hydroxylated m-ZrO2(-111) with 4.5 × 10¹⁴ bridging OH/cm², reaction O-H* + Ru(EtCp)2 → O-Ru(EtCp)* + EtCpH (Ru(EtCp)2 = bis(ethylcyclopentadienyl)ruthenium) at a full inhibitor layer of ethanol (bound by EtOH + OH* → C2H5O* + H2O; 4.5 per nm²), less one molecule per cell,, 1.33 nm² cell, gas at 10 Pa; transition-state theory on r2SCAN+rVV10 (remark: not checked against measurements; with estimated vibrations); activation energy of the reaction from the adsorbed state, from the local Arrhenius slope at 250 °C: 2.31 eV; base-10 logarithm of the Arrhenius A factor for reaction from the adsorbed precursor state in s⁻¹ at 250 °C: 12.5; decadic logarithm of the rate coefficient in s⁻¹ for reaction out of the adsorbed state at 250 °C: -9.7; lg(k_rev/s⁻¹), T = 250 °C: 8.3; activation energy from the local Arrhenius slope for gaseous product desorption at 250 °C: 0.96 eV; log10 of the prefactor of desorption of the gaseous product in s⁻¹ at 250 °C: 20.0
bare m-HfO2(-111) surface, ordered monolayer of the carboxylic acid C5H10O2 (R-COOH → RCOO* + H*, R = butyl, H* on a surface anion), 4.58 molecules per nm², 2 per cell; optB88-vdW on rev-vdW-DF2 geometries (remark: not checked against measurements); energy of reaction per attached molecule starting from the unfunctionalised substrate and the gas (negative if downhill): -2.53 eV
reaction SiH3SiH2* → SiH3* + SiH2* on Mo/Si-terminated tetragonal MoSi2(110); optB88-vdW//rev-vdW-DF2 (remark: not checked against measurements; an adsorbate has partly split); ΔE_rxn (species adsorbed separately): -0.05 eV
amorphous In-Ga-Zn oxide (In:Ga:Zn = 3:1:1), In atom (neighbours O at 2.07, 2.16, 2.17 and 2.19 Å; H at 1.85 Å; nearest metal In at 3.13 Å; 1.85 Å from the defect) at an O vacancy holding two H (charge 0; as two H on metals; the missing O was bonded to 3 In; nearest metals In at 2.0 Å, In at 2.2 Å, In at 2.5 Å, Zn at 2.6 Å and In at 3.6 Å); LAK on r2SCAN geometries (remark: such values missed their lab check, which had only other elements; a learned potential made the glass); ¹¹⁵In nuclear quadrupole coupling constant (C_Q): 172 MHz; EFG asymmetry parameter η: 0.89
O vacancy near the interface of a HfO2 and SiO2 bilayer on Si(001), HfO2 outermost, 4.5 Å into the amorphous HfO2 from interface 2, the first interface of SiO2 with HfO2, at a site bonded to 3 Hf; HSE06 (remark: one site in one model; this method missed its lab check); A_iso(177Hf) of the atom with the highest spin population, q = +1: 351.5 MHz
SrPd2As2 (I4/mmm), r2SCAN structure; r2SCAN; a-axis ρ₀λ figure of merit in the constant-mean-free-path approximation: 17.7 ×10⁻¹⁶ Ω m²; resistivity–mean free path product for transport along c, constant-λ approximation: 11.1 ×10⁻¹⁶ Ω m²; constant-mean-free-path ρλ (harmonic mean over the three principal axes): 14.8 ×10⁻¹⁶ Ω m²
pristine (0001) facet of α-phase Al2O3, C atom (bonded to 2 H, N and C; one of 4 alike) of intact adsorbed Hf(NEtMe)4, coverage 0.73 per nm²; PBEsol ΔSCF on r2SCAN+rVV10 geometries (remark: its lab check passed, but had no case like this); E_B(C 1s) (adsorbate-free surface E_vac = 0, calibrated to one experimental line): 290.52 eV
CCHCHC* on O-precovered Ru(0001), 9.8 O nm⁻², 1.02 nm² cell; r2SCAN+rVV10//rev-vdW-DF2 (remark: the same calculation in rev-vdW-DF2 missed its lab check on clean surfaces); formation energy with CH4(g) and H2(g) as reference states: 5.45 eV; change in adsorption energy relative to the clean surface (positive = weaker binding): 1.64 eV
reaction CHNH(a) → CNH(a) + H(a) on PtSi(011), Si termination, b < a < c axis convention; RPBE//rev-vdW-DF2; forward activation barrier from the adsorbed reactant: 1.26 eV
F on O's site in amorphous InGaZnO4, at an O site originally bonded to Ga at 1.86 Å, Ga at 1.90 Å, Zn at 2.06 Å, In at 2.29 Å, Fermi level at the conduction band minimum, against ½F2 and ½O2; HSE06 (remark: a learned potential made the glass; not checked against measurements; one site in one model; the ion has left its site, so it's more like an interstitial near a neutral vacancy); E_form, charge state -1: 0.86 eV
organosilicate glass (SiCOH) with one methyl group to three Si (modelled as Si30C10O55H30), reaction Si-O + H2 → Si-H + H-O of one molecule with one Si-O bond, at one 1.61 Å bond picked as typical, with the attacked Si bonded to 4 O, and the leaving O to 2 Si at an angle of 132° to the bond, at the transition state; r2SCAN+rVV10 (remark: the glass is a bond-switching model); imaginary-mode wavenumber with the rest of the host held rigid: 920 cm⁻¹; Si–O distance (attacked atom to leaving atom): 1.83 Å; distance of the molecule's attacking hydrogen atom from the attacked silicon atom: 1.63 Å; distance of the transferred hydrogen from the incoming molecule's attacking hydrogen: 1.20 Å; distance between the leaving O and the transferred H: 1.10 Å
gaseous RuH2(CO)2⁻, doublet, anion of: dicarbonyldihydridoruthenium; ωB97X-D3(BJ); zero-point energy: 0.785 eV; lowest vibrational frequency in the harmonic approximation: 76 cm⁻¹; harmonic wavenumber of the highest-frequency mode: 2042 cm⁻¹
O-vacancy defect near the interface of an amorphous Al2O3 film on amorphous In3GaZn2O8, 2.6 Å into the amorphous In3GaZn2O8 from interface 1, total charge 0, reaction: the O vacancy + H2 → 2 H on its cations; RPBE (remark: one path at one site in one model; not checked against measurements); activation energy of the reverse reaction: 0.70 eV
Ta-doped β-Ga2O3 (C2/m, 4.17% of Ga sites substituted, 1.6×10²¹ cm⁻³), periodic array of neutral dopants, site beside 6 O, at the undoped r2SCAN lattice, no spin-orbit coupling; HSE06 on r2SCAN geometries (remark: not checked against measurements); electron Fermi energy referenced to the conduction band edge: 1.370 eV
bare Si(001)-2×1 surface with one Sb atom occupying the closest equivalent top-layer position that has no bond to the site, reaction SiH2Cl2(g) → SiHCl2* + H* (dissociative adsorption) at the two atoms of one dimer (bare Si and bare Si), 2.36 nm² cell; transition-state theory on RPBE//r2SCAN+rVV10 (remark: r2SCAN+rVV10 missed its lab check on barriers); log10(rate/s⁻¹) per free site from the gas at 1 Torr, 400 °C: -2.3; log10(rate/s⁻¹) per free site from the gas at 1 Torr, 600 °C: -1.4; log10(rate/s⁻¹) per free site from the gas at 1 Torr, 800 °C: -0.8; log10(rate/s⁻¹) per free site from the gas at 1 Torr, 1000 °C: -0.4
Si-N bond breaking by F⁻(aq) in SiCN modeled as a Si(NH2)3-N(CH3)SiH3 cluster, 3 further explicit waters, etchant at 1 mol/L, associative path; PBE0-D3(BJ)/SMD//B3LYP-D4 (remark: this method missed its lab check); Gibbs free energy of association of the separated reactants into the reactant complex at 25 °C: 26.3 kJ/mol; ΔG_TS1 relative to the sum of the isolated reactants (Si–F bond making, T = 25 °C): 73.3 kJ/mol; Gibbs free energy of the first intermediate (adduct) relative to the separated reactants at 25 °C: 51.6 kJ/mol; Gibbs free energy of the second transition state (H transfer) relative to the separated reactants at 25 °C: 73.7 kJ/mol; relative Gibbs energy of the adduct INT2 (25 °C, separated reactants as zero): 67.5 kJ/mol; ΔG(TS3, Si–N cleavage) vs. separated reactants at 25 °C: 71.1 kJ/mol
electron-induced breakup of a free Mg(SH) molecule into atomic magnesium, the SH⁺ cation and 2 outgoing electrons; B2GP-PLYP-D3(BJ)//ωB97X-D3(BJ) (remark: not checked against measurements); E_th (thermochemical, 0 K): 12.30 eV
hydrogenated amorphous silicon carbide (SiC:H) with 42% H (modelled as Si40C44H60), one H2 molecule, at one cell's bottleneck, in a ring of 12 Si and 12 C atoms, centred 1.54 Å from the nearest atom of the undisturbed glass, closest contact H to H 1.50 Å, at the transition state; r2SCAN+rVV10 (remark: the glass is a bond-switching model); net Bader charge on the molecule: -0.04 e; bond length of the molecule: 0.743 Å; displacement of the most displaced atom of the amorphous host: 0.38 Å; deformation energy of the glass: 0.24 eV
non-polar Pbcn phase of HfO2 with 12.5% of the cations replaced by B and 3.12% of the O sites vacant for charge compensation, stress-free, one quasi-random Hf28B4O62 cell; r2SCAN+rVV10; Q_Bader(B), mean: 2.43 e; Q_Bader(Hf), mean: 2.72 e; Q_Bader(O), mean: -1.39 e
loss of CO from gas-phase W(C6H6)(CO)2⁺ to form W(C6H6)(CO)⁺; ωB97M-V//ωB97X-D3(BJ) (remark: not checked against measurements; far from the other functionals); dissociation energy D_0: 1.98 eV
CH3NC(CH3)N* dissociation to CH3C(N)NCH2* + H* at the (111) surface of copper; rev-vdW-DF2 (remark: this method missed its lab check); forward activation barrier from the adsorbed reactant: 1.24 eV
amorphous phase of Ta2O5, reaction Ta-O + H2 → Ta-H + H-O of one molecule with one Ta-O bond, at one 2.02 Å bond picked as typical, with the attacked Ta bonded to 6 O, and the leaving O to 2 Ta at an angle of 167° to the bond, with the molecule beside it, before it reacts; r2SCAN+rVV10 (remark: a learned potential made the glass); Ta–O distance (attacked atom to leaving atom): 2.02 Å; distance of the molecule's attacking hydrogen atom from the attacked tantalum atom: 3.87 Å; distance of the transferred hydrogen from the incoming molecule's attacking hydrogen: 0.75 Å; distance between the leaving O and the transferred H: 2.83 Å
electron ionization of gaseous SnCl3(OH) with neutral loss of SnCl3 to leave OH⁺ and 2 free electrons; ωB97M-V//ωB97X-D3(BJ) (remark: not checked against measurements); E_th (thermochemical, 0 K): 16.57 eV
4H-SiC(0001), otherwise H-terminated, reaction NH3(g) → NH2* + H* (dissociative adsorption) at two neighbouring top atoms (bare Si and bare Si), 0.98 nm² cell; ωB97M-V//r2SCAN+rVV10 (remark: not checked against measurements; its electronic state is in doubt); E_ads of the unreacted molecule (negative = bound): -2.17 eV; energy of the product relative to the separated reactants: -4.17 eV
diplatinum silicide (Pt2Si) (I4/mmm), (1 0 1) face, outer planes as cut: Pt/Si/Pt/Pt at depths of 0.0/0.8/1.7/3.3 Å, axes: 4.0 × 4.0 × 6.0 Å; optB88-vdW//rev-vdW-DF2 (remark: not checked against measurements); vacuum work function: 5.2 eV; vs expt.: Pt2Si (I4/mmm): work function 5.17 eV (photoemission in ultrahigh vacuum)
a-SiO2 functionalized with OH at 4.1 groups/nm², surface Si atom (bonded to 4 O, and to O of the adsorbate; 1.5 Å below the adsorbate-free surface's top heavy atom) beside intact adsorbed AlMe2(OiPr), coverage 0.69 per nm²; HSE06 ΔSCF on r2SCAN+rVV10 geometries (remark: its lab check passed, but had no case like this; one small patch, and a learned potential made the glass; the surface is metastable, as it has a lower form; at best metastable, as a reacted form is lower); E_B(Si 2p3/2) (adsorbate-free surface E_vac = 0, calibrated to one experimental line): 109.36 eV; ΔE_B(Si 2p3/2) relative to the substrate line: 0.45 eV
magnesium oxide (MgO), indium diffusing interstitially, path: the lowest for long-range travel, charge +1; HSE06 (remark: a rival form or path lies close; not checked against measurements); lowest eigenvalue of the saddle-point elastic dipole tensor relative to the orientation-averaged ground state (positive for lattice expansion): -11.3 eV; middle eigenvalue of ΔP = P_saddle − ⟨P_ground state⟩, with ⟨ ⟩ the average over orientations (positive for lattice expansion): 6.4 eV; largest principal value of the saddle-point elastic dipole tensor relative to the orientationally averaged ground-state dipole tensor (positive for lattice expansion): 15.0 eV
clean Si0.75Ge0.25(001)-2×1, band of the Si-Si stretch of SiH bonded to two Cl and Si (mixed with the motion of the slab's own bonds; symmetric Si-Cl stretch of Cl bonded to Si; one mode per cell) at the reacting site after the step SiH2Cl2(g) → SiHCl2* + H* (at the two atoms of one dimer (bare Si and bare Si)), 2.4 nm² cell; PBEsol (remark: not checked against measurements; the product may have lower forms; rough, from few k-points); IR intensity per cell summed over both in-plane directions: 3.8 km/mol
CuAl (C2/m), (310) surface, outer planes as cut: Al/Al/Al/Cu at depths of 0.0/0.1/0.2/0.5 Å, axes: 12.1 × 4.1 × 6.9 Å; rev-vdW-DF2 (remark: not checked against measurements); surface energy γ (at mid-range chemical potentials): 1.5 J/m^2; surface energy γ (Al-poor limit): 1.5 J/m^2; surface energy γ (Al-rich limit): 1.4 J/m^2
gaseous W(C6H6)2, name: bis(benzene)tungsten; binary-encounter-Bethe (BEB) theory on Hartree-Fock orbitals with an ωB97M-V threshold (remark: not checked against measurements; Hartree-Fock's electronic state may differ from DFT's); total ionization cross section at an incident electron energy of 50 eV: 37.4 Å²; total ionization cross section at an incident electron energy of 70 eV: 38.0 Å²; total ionization cross section at an incident electron energy of 100 eV: 36.0 Å²; total ionization cross section at an incident electron energy of 200 eV: 27.6 Å²; total ionization cross section at an incident electron energy of 500 eV: 15.8 Å²; total ionization cross section at an incident electron energy of 1000 eV: 9.52 Å²
the gas-phase reaction CoCp(CO)(OH2) → CoCp(CO) + H2O; a collision-limit estimate on PBE0-D3(BJ) (remark: not checked against measurements; a ground state's spin is unsure; at the collision or kT/h limit); common logarithm of an upper bound on the high-pressure-limit rate constant in s⁻¹ at 200 °C: 13.0
AuCu3-type MgPd3; LAK (remark: not checked against measurements); Sharvin conductance per unit area through the (001) plane: 0.832 ×10¹⁵ S/m²; Sharvin conductance per unit area through the (110) plane: 0.884 ×10¹⁵ S/m²; Sharvin conductance per unit area through the (111) plane: 0.886 ×10¹⁵ S/m²; ballistic conductance per area, mean over all planes: 0.869 ×10¹⁵ S/m²